Simulation summary

B3LYP run on rhombohedral CrBr3 (remark: it relaxed far from the starting structure) finished: lattice constant a = 6.533 Å, lattice constant c = 30.946 Å [lab value: a = 6.26, c = 18.2 Å (BiI3 type, rhombohedral, hexagonal axes)]
r²SCAN+D4 run on Rb2CO3 (P21/c) finished: lattice constant a = 5.856 Å, lattice constant b = 10.068 Å, lattice constant c = 7.273 Å, cell angle β = 98.84 degrees
r²SCAN0 run on IrNa2O3 (#12) finished: lattice constant a = 5.453 Å, lattice constant b = 9.227 Å, lattice constant c = 5.532 Å, cell angle β = 109.25 degrees [lab value: a = 5.43, b = 9.4, c = 5.61 Å (single crystal, single-crystal XRD, on the paper's own axes)]
B3LYP run on SnBaS2 (#14) finished: lattice constant a = 6.289 Å, lattice constant b = 12.862 Å, lattice constant c = 6.417 Å, cell angle β = 92.59 degrees [lab value: a = 6.092, b = 12.162, c = 6.246 Å (monoclinic, P21/c setting, powder XRD, on the paper's own axes)]
DFT-PBE run on epsilon-SnCu3 (#63) finished: lattice constant a = 5.567 Å, lattice constant b = 48.707 Å, lattice constant c = 4.317 Å [lab value: a = 5.521, b = 47.781, c = 4.334 Å (293 K, diffraction, on the paper's own axes)]
vdW-DF-cx run on orthorhombic Ni3La4O10 (#64) finished: lattice constant a = 5.369 Å, lattice constant b = 27.591 Å, lattice constant c = 5.419 Å [lab value: a = 5.413, b = 27.96, c = 5.462 Å (diffraction, on the paper's own axes)]
vdW-DF-cx run on In (I4/mmm) finished: lattice constant a = 3.199 Å, lattice constant c = 5.045 Å [lab value: a = 3.253 Å (tetragonal)]
vdW-DF3-opt2 run on rock-salt PrAs finished: lattice constant a = 6.041 Å [lab value: a = 6.009 Å (NaCl type)]
r²SCAN+D3 run on PrFe4P12 (Im-3) finished: lattice constant a = 7.757 Å [lab value: a = 7.812 Å (single crystal, 300 K, synchrotron X-ray azimuthal scan)]
DFT (r2SCAN) run on kesterite ZnCu2GeSe4 finished: lattice constant a = 5.603 Å, lattice constant c = 11.118 Å [lab value: a = 5.608, c = 11.037 Å]
rVV10 run on K3Ta2AsS11 (Cc) finished: lattice constant a = 14.481 Å, lattice constant b = 12.433 Å, lattice constant c = 9.507 Å, cell angle β = 100.62 degrees
PBE+U run on MoAg2I4O14 (#15) finished: lattice constant a = 12.719 Å, lattice constant b = 5.895 Å, lattice constant c = 17.815 Å, cell angle β = 98.28 degrees